Computed values

Compound	Symmetry	System	Method	Remark	Volume per atom [Å³ per atom]	measured
La2Ti2O5Se2	I4/mmm, tetragonal	-	MACE-MPA-0+D3(BJ) (machine-learned potential)	-	17	-
Mg3Y4Ag	P4/mmm, tetragonal	-	r2SCAN	-	27	-
Sc6FeAl2	P-62m	-	r2SCAN	-	21	-
ordered In0.6Al0.4Sb0.6As0.4	Cm, monoclinic	+2% (001) biaxial strain	HSE06	-	30	-
CaFeOTe	P21/m, monoclinic	+2% (001) biaxial strain	r2SCAN	-	21	-
Cu5Zn4Ga	P4/mmm	-	PET-OMAD-S (machine-learned potential)	-	12	-
Pt2PdNi3	P2/m, monoclinic	-	PBEsol	-	13	-
Zr5Ge3	P63/mcm, hexagonal	-1% (0001) biaxial strain	r2SCAN	-	20	-
NiPdIn2	Pmm2, orthorhombic	-1% (001) biaxial strain	MACE-MPA-0 (machine-learned potential)	-	17	-
HfW2N3	P21/m	-	mBEEF	-	10	-
Mn6S4SeTe	Cm, monoclinic	-	HSE06	not the ground state	25	-
CdY2GaO	P4/mmm	-	r2SCAN-L	-	20	-
Mn3GaVSe8	R3m	-1% biaxial strain in the (0001) plane	MACE-MPA-0 (machine-learned potential)	-	21	-
AlSiO3	P-31m, trigonal	+0.5% (0001) biaxial strain	r2SCAN	-	11	-
B2 TiRu	Pm-3m, cubic	-	LDA	-	14	volume = 14.42 Å³/atom (diffraction)
2H-vanadium ditelluride	-	-	r2SCAN+rVV10	-	26	VTe2 (C2/m): volume = 24.47 Å³/atom (diffraction)
Zn4SbP3Cl4	Cm	-	PET-OMAD-S+D3(BJ) (machine-learned potential)	-	22	-
O3-NaScO2	R-3m	-	r2SCAN	-	12	volume = 11.77 Å³/atom (diffraction)
Mo3S4Se2	Cm	at 6 GPa	GFN1-xTB (tight binding)	-	17	-
TlSbTe2 (thallium antimony telluride)	R-3m, rhombohedral	at p = 4.5 GPa	PET-OMat-S (machine-learned potential)	-	31	TlSbTe2 (R-3m) at ambient pressure: volume = 32.93 Å³/atom (diffraction)
BeCu2ZrS4	I-42m, tetragonal	-	r2SCAN	-	18	-
Pb3SrTa2S9	P-3m1, trigonal	-	PBEsol	-	27	-
LaCoGa6	P4/mmm, tetragonal	-	rev-vdW-DF2	-	18	-
MgCd2SSe2	Imm2, orthorhombic	-	BEEF-vdW	-	28	-